Calculated properties

Calculations on SrCa3LaYHf8Cu3Te6 in I4/mmm with r2SCAN meta-GGA yield a density of 7.82 g/cm³, an energy above competing phases of 35 meV/atom, a cohesive energy of 5.01 eV/atom and a states at Fermi level of 0.35 per eV per atom. Calculations on BeO (beryllium oxide) in R3m with HSE06+D3 yield a theoretical band gap of 9.44 eV. Experimentally, BeO (wurtzite, P63mc) has a band gap of 10.6 eV. Calculations on W₁₃Re₁₂Ga₄ intermetallic in I-43m (non-spin-polarized) with r2SCAN meta-GGA yield a volume of 15.7 Å³/atom. With r2SCAN meta-GGA, we obtain for NaYb2HfTa7C9 in R3m (no spin) a density of 11.92 g/cm³, a cohesive energy of 7.40 eV/atom and a states at Fermi level of 0.375 per eV per atom. With r2SCAN meta-GGA, we obtain for Y3Si2N in P4/mbm a shear modulus of 56 GPa and a Young's modulus of 142 GPa. Calculations on V₂O₅ (vanadium pentoxide) in I-4 with r2SCAN+rVV10 yield a theoretical least direct gap of 1.35 eV. Measurements on V2O5 (Pmmn) find a smallest direct gap of 2.3 eV (powder, diffuse reflectance). Calculations on cesium molybdenum technetium oxide (CsMoTcO₇) in Pmn2₁ with r2SCAN+U+rVV10 yield a shear modulus of 14 GPa and a Young's modulus of 38 GPa. Calculations on Hᵢ in Ti₇Al₁₃ intermetallic in Pmmm with r2SCAN meta-GGA yield a binding energy of one added H atom of 0.97 eV, a volume that one added H atom takes up of 0.4 Å³ and a change of the cell's net moment with one H atom added of 0.28 μB. Calculations on Sr₃In intermetallic in Pnma with r2SCAN meta-GGA (remark: the magnetic order is undecided) yield a largest atomic moment of 0.08 μB, a magnetisation of 0.06 T and a size of the spin polarisation at Fermi level of 83 %. Calculations on Co2AlSi in Fm-3m with a learned potential, on slabs that it relaxed and DFT didn't yield a mean surface energy of the equilibrium shape, from slabs that a learned potential relaxed and DFT didn't of 1.87 J/m², a share of the equilibrium shape on its main form of face, from slabs that a learned potential relaxed and DFT didn't of 100 %, a flatness of the equilibrium shape, from slabs that a learned potential relaxed and DFT didn't of 1, an elongation of the equilibrium shape, from slabs that a learned potential relaxed and DFT didn't of 1 and a sphericity of the equilibrium shape, from slabs that a learned potential relaxed and DFT didn't of 0.90. With r2SCAN meta-GGA, we obtain for Lu4CoIr3 in Im-3m a formation energy of -0.85 eV/atom. Calculations on FeB in Pccn with r2SCAN meta-GGA yield a density of 6.66 g/cm³, an energy above competing phases of 146 meV/atom, a cohesive energy of 5.55 eV/atom and a states at Fermi level of 0.35 per eV per atom. Experimentally, FeB (Pnma) has a density of 6.71 g/cm³ (X-ray density). Calculations on Rh15B16IO48 in P-1 with B3LYP yield a density of 5.74 g/cm³. With r2SCAN meta-GGA, we obtain for BeGe₂₀Si₁₀N₄₀ in Pm a Young's modulus of 265 GPa. Calculations on the (110) surface of In4SnBi4 in I4/m with r2SCAN+rVV10 yield a surface energy of 0.29 J/m2. Calculations on the (010) surface of MgGa₂Se₄ (magnesium gallium selenide) in Pnnm with r2SCAN+rVV10 yield a surface energy of 0.14 J/m2. With HSE06+D3, we obtain for Bi3GaAl2Mo2Se13 in P312 a magnetic moment of 0.00 μB/atom. With r2SCAN+rVV10, we obtain for PbCdZn₄BeIn₈Se₂₀ in I-4 a formation energy of -0.68 eV/atom. With r2SCAN+rVV10, we obtain for Pd9S in I4/mmm (no spin) a formation energy of -0.05 eV/atom. Calculations on HTeO₃ in Pna2₁ with HSE06 hybrid DFT yield a theoretical band gap of 3.97 eV. With GGA-PBEsol, we obtain for nickel platinum silicide (NiPt₃Si₄) in Pm a shear modulus of 80 GPa and a Young's modulus of 212 GPa. Calculations on the (010) surface of NiGa16Sn7O40 in Pmm2 (no spin) with r2SCAN meta-GGA yield a surface energy of 1.03 J/m2. With r2SCAN meta-GGA, we obtain for copper beryllium aluminum sulfide (CuBe₂AlS₄) in Pc a shear modulus of 51 GPa and a Young's modulus of 130 GPa. Calculations on yttrium rhodium antimonide (Y₃RhSb₃) in P3m1 with r2SCAN meta-GGA yield a magnetic moment of 0.00 μB/atom.